Simulation summary

Task: estimate the DFT-r2SCAN result for melilite-type Ca2Ge2O7Zn.
Answer: V/N 13.7 Å³ per atom
Experimentally, it has a volume of 13.66 Å³/atom (diffraction).

Q: What does r2SCAN+rVV10 give for monoclinic GeNi2Si3Ti3 [Cm, monoclinic] (on the lattice of Hf3Ni2Si3Ge)?
A: The electronic DOS in a window of about ±0.2 eV centered on the Fermi energy is 0.548 states/eV per atom.

Task: estimate the MACE-MPA-0 (machine-learned potential) result for orthorhombic Fe2NiPt2Rh3 [Pmm2, orthorhombic].
Answer: formation energy per atom -0.05 eV/atom

Q: What does SevenNet-0 (machine-learned potential) give for hexagonal BiRbSn [P6_3mc, hexagonal]?
A: The Hill-averaged shear modulus G_H is 6.21 GPa, the Young's modulus E in the Hill approximation is 15.72 GPa, the elastic stiffness constant C11 is 21.43 GPa, the elastic stiffness constant C12 is 8.03 GPa, the elastic stiffness constant C13 is 6.11 GPa and the elastic stiffness constant C33 is 17.97 GPa.

Task: estimate the optB88-vdW result for cubic monogermane [I-43m, cubic] (at 1 GPa).
Answer: computed smallest valence-to-conduction band gap at the same k-point 6.253 eV

Q: What does HISS give for cubic Fe4IrTi [F-43m, cubic] (spins up-up-down-down) (remark: doubtful)?
A: The energy difference E − E(ferromagnetic start) is 569.8 meV per Fe atom.

Task: estimate the DFT-r2SCAN result for monoclinic Hf3N8Si3 [C2, monoclinic].
Answer: a-axis lattice constant 9.278 angstrom, b-axis lattice constant 7.335 angstrom, unit-cell parameter c 6.596 angstrom, density ρ 7.485 g/cm³, average nearest-neighbor distance 1.793 angstrom and angle between the a and c axes of the conventional cell 133.7 deg

Task: estimate the vdW-DF3-opt1 result for trigonal GeS6Sn2 [P-3m1, trigonal].
Answer: V/N 21.6 Å³ per atom

Q: What does HSE03 give for alpha′-Ag3In?
A: The computed band gap E_g is 0.00 eV.

Task: estimate the Hartree-Fock result for monoclinic Br6Ge2Sn [C2/m, monoclinic].
Answer: computed smallest valence-to-conduction band gap at the same k-point 8.112 eV

Task: estimate the GFN1-xTB (tight binding) result for Ti2V2C3 [R3m] (+2% biaxial strain in the (0001) plane, other dimensions held).
Answer: E_strain 13.37 meV/atom and mean biaxial stress (tension positive) 8.783 GPa

Q: What does r2SCAN+rVV10 give for monoclinic stannous sulfide [P2_1/m, monoclinic] (+2% biaxial strain in the (001) plane)?
A: The a-axis lattice constant is 4.338 angstrom, the b-axis lattice constant is 4.096 angstrom, the unit-cell parameter c is 5.912 angstrom, the density ρ is 5.021 g/cm³, the average nearest-neighbor distance is 2.631 angstrom and the shortest bond length from Sn to its first coordination sphere is 2.631 angstrom.
When unstrained SnS (Pnma) is measured, the density is 5.08 g/cm³ (288 to 298 K).

Q: What does WC give for orthorhombic CuMg3O4 [Cmmm, orthorhombic] (remark: doubtful: it includes the strain energy of another functional's geometry)?
A: The formation energy per atom is -2.32 eV/atom.

Task: estimate the PBEsol+SOC result for alpha-oxygen (O) (+2% uniaxial strain along [010], other dimensions held) (remark: doubtful: a reported test of magnetic order or of stability may not show what is said of it).
Answer: total magnetic moment per atom 1.00 μB/atom

Task: estimate the MACE-MPA-0 (machine-learned potential) result for anti-NiAs-type rhodium monoboride (remark: without LO-TO splitting).
Answer: ω_max(Γ) 421 cm-1

Q: What does DFT-r2SCAN give for orthorhombic BaS4Sn3 [Cmmm, orthorhombic]?
A: The V/N is 26.8 Å³ per atom.